formula  space group  case  functional  remark  result  lab value
rhombohedral ordered Sn₀.₂₅Si₀.₂₅Ge₀.₅  R3m, rhombohedral  +2% equibiaxial strain in (101̄0)  PBEsol  -  N(E) within ~0.2 eV of EF 0.068 states/eV per atom; total energy per atom referenced to zero strain 7.546 meV per atom; average in-plane stress (tensile positive) 2.421 GPa  -
rhombohedral HfTi₄C₂N₃  R3m, rhombohedral  +0.5% equibiaxial strain in (0001)  PET-OMat-S (machine-learned potential)  -  volume per atom 10.4 Å³/atom  -
trigonal In₈WSSe₆  P3m1, trigonal  under 1 GPa pressure  optB88-vdW  -  N(E) within ~0.4 eV of EF 0.270 states/eV per atom  -
AuGaPAs  R3m  -  PBE  -  N(E) within ~0.2 eV of EF 0.402 states/eV per atom; average Fermi velocity 6.078 10⁵ m/s  -
orthorhombic Ag₃Zn₃CdSn  Pmm2, orthorhombic  -1.6% equibiaxial strain in (100)  PBEsol  doubtful  total energy per atom referenced to zero strain 2.771 meV per atom  -
trigonal GaBNP  P3m1, trigonal  -  LDA  -  frequency of the lowest Γ-point optical mode (negative values denote imaginary frequencies) 156.1 1/cm  -
CsKSnCl6  F-43m  -2.4% uniaxial strain along [001]  WC  -  electron effective mass 0.60 m₀  -
orthorhombic NiB  Cmcm, orthorhombic  +1.5% axial strain along [001] at fixed cross-section  LDA  -  N(E) within ~0.2 eV of EF 0.279 states/eV per atom; average Fermi velocity 4.873 10⁵ m/s; total energy per atom referenced to zero strain 2.259 meV per atom; stress along the uniaxial loading direction (positive for tension) 6.575 GPa  -
tetragonal Fe₇CoNi₆  P4/mmm, tetragonal  uniaxial strain ∥ [001]: -2.4%  PBEsol  -  lattice parameter a 2.491 Å; lattice constant c 24.14 Å; density ρ 8.893 g/cm³; nearest-neighbor distance averaged over all atoms 2.462 Å; min. Co–1NN distance 2.449 Å; distance from cobalt to the furthest atom in its first coordination sphere 2.491 Å  -
Pd2GeSi  P21  +3% biaxial strain in the (100) plane  PBE  -  N(E) within ~0.2 eV of EF 0.289 states/eV per atom  -
orthorhombic CrTaTe₄  Cmmm, orthorhombic  -  HSE06  -  theoretical band gap 0.00 eV  -
WVO4  Cmmm  -1% biaxial strain in the (001) plane  PBE  -  volume per atom 10.5 Å³/atom  -
RhCoPtAl3  P4mm  -  PBE  -  E_f -0.86 eV/atom  -
tetragonal NbN  I4₁md, tetragonal  -  PET-OMAD-S+D3(BJ) (machine-learned potential)  without LO-TO splitting  highest-frequency Γ mode without LO–TO splitting 548 1/cm  -
tetragonal ordered PbZr₀.₅Ti₀.₅O₃  I4mm, tetragonal  +0.75% equibiaxial strain in (001)  PBEsol0  -  theoretical band gap 3.97 eV  -
Si2N2O  Cmc21  -2% biaxial strain in the (001) plane  LDA  -  volume per atom 11.3 Å³/atom  unstrained Si2N2O (Cmc21): volume 11.70 Å³/atom (diffraction)
orthorhombic AuNi₂Sn  Ama2, orthorhombic  -  SevenNet-l3i5 (machine-learned potential)  -  E_f -0.06 eV/atom  -
MgBr2  P63/mmc  -  PET-OMat-S (machine-learned potential)  -  volume per atom 32.3 Å³/atom  -
AgFeO2  Cmcm  +3% uniaxial strain along [100]  r2SCAN+rVV10  -  magnetization M 0.00 μB/atom  -
Sc5AlN6  Cm  -  PBEsol  without LO-TO splitting  highest-frequency Γ mode without LO–TO splitting 692 1/cm  -
trigonal Sr₂GeMnO₆  P3̄m1, trigonal  under 1.5 GPa pressure  PBEsol  not the ground state; doubtful  electron effective mass 1.75 m₀  -
orthorhombic TaSi  Cmmm, orthorhombic  -  PBEsol  -  N(E) within ~0.2 eV of EF 0.411 states/eV per atom; average Fermi velocity 8.331 10⁵ m/s  -
MnCo7  P4/mmm  -  LDA  -  magnetization M 1.76 μB/atom  -
rhombohedral ZrSiS₄  R3̄m, rhombohedral  -  LAK  -  N(E) within ~0.2 eV of EF 0.457 states/eV per atom  -
monoclinic Hf₂TiCrN₄  P2/m, monoclinic  -  HSEsol  -  magnetization M 0.00 μB/atom  -
h-BN  P63/mmc  -2.4% biaxial strain in the (0001) plane  r²SCAN  -  electron effective mass 0.55 m₀  -
orthorhombic AlSb  Cmcm, orthorhombic  -  PBEsol  -  density ρ 5.373 g/cm³; nearest-neighbor distance averaged over all atoms 2.804 Å; lattice parameter a 5.609 Å; b-axis length 6.316 Å; lattice constant c 5.189 Å; min. NN distance for Al 2.804 Å  AlSb (cubic, F-43m): density 4.26 g/cm³ (298 K)
rhombohedral CuInAsCl  R3m, rhombohedral  -  PBE+D3(BJ)  -  density ρ 6.023 g/cm³; nearest-neighbor distance averaged over all atoms 2.605 Å; lattice parameter a 3.277 Å; lattice constant c 25.69 Å; mean In-site bond distance (CN = 6) 2.714 Å  -
rhombohedral PbVN₂  R3̄m, rhombohedral  -  PBEsol  -  average Fermi velocity 4.500 10⁵ m/s  -
cinnabar-type HgTe  -  -  HSE06  -  theoretical band gap 0.83 eV  HgTe (zincblende, F-43m): band gap 0.0 eV (298 K, zero-gap, direct)
hexagonal Li₆CSe  P6̄m2, hexagonal  under 12 GPa pressure  r²SCAN  -  N(E) within ~0.2 eV of EF 0.089 states/eV per atom  -
tetragonal SnF₂  P4₁2₁2, tetragonal  -1% equibiaxial strain in (110)  PBEsol0  -  theoretical lowest direct bandgap 5.557 eV  -